DFT results

Compound, Space group, Case, Theory, Remark, Maximum zone-center phonon frequency (no LO-TO splitting) [1/cm], observed
InGa2As2Sb, Imm2, -, PET-OMat-S (machine-learned potential), without LO-TO splitting, 240, -
B1 indium nitride, -, "-2.25% equibiaxial strain in (001), other strain components zero", MACE-MPA-0 (machine-learned potential), without LO-TO splitting, 301, "InN (F-43m): highest zone-centre phonon = 457 cm⁻¹ (film, Raman scattering)"
tetragonal barium titanate, -, "uniaxially strained by +2% along [100], zero transverse strain", PBEsol, without LO-TO splitting, 518, "unstrained BaTiO3 (P4mm): highest zone-centre phonon = 515 cm⁻¹ (single crystal, Raman)"
SiGe7, "P3m1, No. 156", -1.5% [0001] uniaxial strain, PET-OMAD-S (machine-learned potential), without LO-TO splitting, 387, -
zinc metasilicate (ZnSiO3), "R32, No. 155", -, PBEsol, without LO-TO splitting, 795, -
CdHg3STe3, Pmm2, "+2.25% uniaxial strain along [100], other dimensions held", Stillinger-Weber (force field), without LO-TO splitting, 319, -
NbZrN2, "P-6m2, No. 187", (0001) plane strained biaxially by -3%, PBE, without LO-TO splitting, 652, -
InGa2PBi2, "I-4m2, No. 119", -, MACE-MPA-0 (machine-learned potential), doubtful: it relaxed to a cell whose proportions differ from the given one's by over 8%; without LO-TO splitting, 284, -
ZnHgCd2S4, "Cm, No. 8", -, PET-OMat-S (machine-learned potential), without LO-TO splitting, 309, -
HfSn2GeP4, "Cm, No. 8", -, PET-OMAD-S (machine-learned potential), without LO-TO splitting, 404, -
PbSnO3, Amm2, +0.75% biaxial strain in the (010) plane, PBE, without LO-TO splitting, 595, -
CuNi3, Pm-3m, at 2 GPa, PBEsol, without LO-TO splitting, 300, -
NiPt2Fe, "P2/m, No. 10", -, PET-OMat-S (machine-learned potential), without LO-TO splitting, 240, -
NbHfSrBaO6, "Pmmm, No. 47", -, vdW-DF2, without LO-TO splitting, 703, -
Ga4YN5, "C2/m, No. 12", -, r2SCAN, without LO-TO splitting, 683, -
Sc3GaO6, "R-3, No. 148", 12 GPa, PBE, without LO-TO splitting, 698, -
Cd4Te3Se, "P-43m, No. 215", -, LDA, without LO-TO splitting, 175, -
PbMgSe2, "R-3m, No. 166", -, PBEsol, without LO-TO splitting, 221, -
Cs2CdSnCl6, P4/mmm, -, PBEsol, without LO-TO splitting, 232, -
CrP2, P6/mmm, -, PBEsol, not the ground state; without LO-TO splitting, 261, -
zinc-blende GaP, F-43m, -, PET-MAD-S 1.6 (machine-learned potential), without LO-TO splitting, 351, "highest zone-centre phonon = 366 cm⁻¹ (300 K, infrared reflectivity)"
Fe3Mn, "Pm-3m, No. 221", "+1.5% equibiaxial strain in (001), other strain components zero", PBEsol, doubtful; without LO-TO splitting, 190, -
NbP, I41md, +3% biaxial strain in the (110) plane, PBEsol, without LO-TO splitting, 372, "unstrained NbP (I41md): highest zone-centre phonon = 391 cm⁻¹ (single crystal, Raman at room temperature)"
aluminum nitride (AlN), "P6_3/mmc, No. 194", -, LDA, doubtful: it relaxed to a cell whose proportions differ from the given one's by over 8%; without LO-TO splitting, 896, "AlN (F-43m): highest zone-centre phonon = 646 cm⁻¹ (film, infrared spectroscopic ellipsometry)"
Cs2O6IBr, Cm, -, revPBE+D3(BJ), without LO-TO splitting, 731, -
In2Ba, "P4/nmm, No. 129", -3% [110] uniaxial strain, PBEsol, without LO-TO splitting, 133, -
CaF2-type cobalt disilicide, -, "-4.5% equibiaxial strain in (001), other strain components zero", PBEsol, without LO-TO splitting, 424, -
MgSiN2, R3m, "+3% biaxial strain in the (0001) plane, other dimensions held", PET-OMat-S+D3(BJ) (machine-learned potential), without LO-TO splitting, 1002, "unstrained MgSiN2 (wurtzite-derived orthorhombic, Pna21): highest zone-centre phonon = 1026 cm⁻¹ (powder, Raman)"
Mg3Ag2S4, P-43m, -, PBEsol, without LO-TO splitting, 329, -
Ti2RuAl, P4/mmm, -, PET-OMat-S (machine-learned potential), without LO-TO splitting, 310, -
Co3MgO4, "P3m1, No. 156", -, PET-OMat-S (machine-learned potential), without LO-TO splitting, 594, -
InAg3, "P-3m1, No. 164", (0001) plane strained biaxially by +2.4%, r2SCAN, without LO-TO splitting, 158, -